[PET-OMAD-S+D3(BJ) (machine-learned potential)] ScIn2AlN4 (Cm): Voigt–Reuss–Hill shear modulus = 54.82 GPa, Young's modulus (Voigt–Reuss–Hill average) = 147.0 GPa, Voigt-Reuss-Hill Poisson ratio ν_VRH = 0.341, longitudinal sound velocity v_l (polycrystalline) = 6.433 km/s, v_t (polycrystal) = 3.160 km/s, θ_D from elastic constants = 443.5 K
[PET-OMat-S (machine-learned potential)] Al₄SbAs₂P (P4̄2m): Voigt–Reuss–Hill shear modulus = 36.45 GPa, Young's modulus (Voigt–Reuss–Hill average) = 91.91 GPa, max. Γ phonon freq. (computed cell) = 379.1 cm^-1, E_mix (ref. Al₄Sb₃P and Al₄As₃P, both P4̄3m) = 20.91 meV per atom
[PET-MAD-S 1.6 (machine-learned potential)] Ge₃Sn₃N₈ (C2): Voigt–Reuss–Hill shear modulus = 69.26 GPa, Young's modulus (Voigt–Reuss–Hill average) = 178.6 GPa, max. Γ phonon freq. (computed cell) = 819.5 cm^-1, Voigt-Reuss-Hill Poisson ratio ν_VRH = 0.289, empirically predicted hardness H_V = 10.46 GPa, longitudinal sound velocity v_l (polycrystalline) = 6.123 km/s
[PBEsol] BiSrBa (I4/mmm) (remark: doubtful): Voigt–Reuss–Hill shear modulus = 13.68 GPa, Young's modulus (Voigt–Reuss–Hill average) = 34.15 GPa, c11 = 35.42 GPa, c12 = 5.66 GPa, c13 = 17.92 GPa, c33 = 69.04 GPa
[PET-OMat-S (machine-learned potential)] WGeSi (Cmcm): Voigt–Reuss–Hill shear modulus = 137.0 GPa, Young's modulus (Voigt–Reuss–Hill average) = 330.8 GPa, Voigt-Reuss-Hill Poisson ratio ν_VRH = 0.207, longitudinal sound velocity v_l (polycrystalline) = 5.850 km/s, v_t (polycrystal) = 3.554 km/s, θ_D from elastic constants = 479.2 K
[PET-OMAD-S (machine-learned potential)] WMoC (P3m1): Voigt–Reuss–Hill shear modulus = 112.5 GPa, Young's modulus (Voigt–Reuss–Hill average) = 298.1 GPa, c11 = 419.7 GPa, c12 = 186.1 GPa, c13 = 215.9 GPa, c33 = 493.1 GPa
[GFN1-xTB (tight binding)] zinc-blende InAs (F-43m): Voigt–Reuss–Hill shear modulus = 13.40 GPa, Young's modulus (Voigt–Reuss–Hill average) = 37.03 GPa, c11 = 63.31 GPa, c12 = 46.82 GPa, c44 = 18.55 GPa, Voigt-Reuss-Hill Poisson ratio ν_VRH = 0.382 [observed: shear modulus = 30.5 GPa (isotropic average), Young's modulus = 74 GPa, C11 = 83.29 GPa, C12 = 45.3 GPa (single crystal, 300 K), C44 = 39.6 GPa (single crystal, 300 K), Poisson's ratio = 0.282 (isotropic average of measured elastic constants)]
[MEAM (force field)] Co₄Fe (Immm): Voigt–Reuss–Hill shear modulus = 77.66 GPa, Young's modulus (Voigt–Reuss–Hill average) = 206.0 GPa
[PET-OMAD-S (machine-learned potential)] NaGeSiN₃ (Cm): Voigt–Reuss–Hill shear modulus = 93.79 GPa, Young's modulus (Voigt–Reuss–Hill average) = 236.4 GPa, Voigt-Reuss-Hill Poisson ratio ν_VRH = 0.260, longitudinal sound velocity v_l (polycrystalline) = 8.487 km/s, v_t (polycrystal) = 4.831 km/s, θ_D from elastic constants = 710.1 K
[MACE-MPA-0+D3(BJ) (machine-learned potential)] Ga₂TeSe (P3m1): Voigt–Reuss–Hill shear modulus = 18.49 GPa, Young's modulus (Voigt–Reuss–Hill average) = 46.23 GPa, c11 = 71.21 GPa, c12 = 21.83 GPa, c13 = 14.16 GPa, c33 = 44.20 GPa
[PET-OMat-S (machine-learned potential)] InPd₂Sb (Pmn2₁): Voigt–Reuss–Hill shear modulus = 24.11 GPa, Young's modulus (Voigt–Reuss–Hill average) = 66.45 GPa, Voigt-Reuss-Hill Poisson ratio ν_VRH = 0.378, longitudinal sound velocity v_l (polycrystalline) = 3.632 km/s, v_t (polycrystal) = 1.608 km/s, θ_D from elastic constants = 199.0 K
[r2SCAN] Cd₄S₃O (Pm3̄m): Voigt–Reuss–Hill shear modulus = 40.77 GPa, Young's modulus (Voigt–Reuss–Hill average) = 106.4 GPa, Voigt-Reuss-Hill Poisson ratio ν_VRH = 0.304, longitudinal sound velocity v_l (polycrystalline) = 4.808 km/s, v_t (polycrystal) = 2.549 km/s, θ_D from elastic constants = 320.2 K